First-principles data

| Formula | Space group | System | experiment | Functional | Atomic volume [Å^3/atom] |
|---|---|---|---|---|---|
| NaZn4As3 | R-3m | -0.8% uniaxial strain along [11-20] | unstrained NaZn4As3 (R-3m): volume 20.61 Å³/atom (200 K, diffraction) | hybrid DFT (HSE06) | 20.5 |
| TaRe₂Ga | P4/mmm | - | - | DFT (PBEsol) | 15.1 |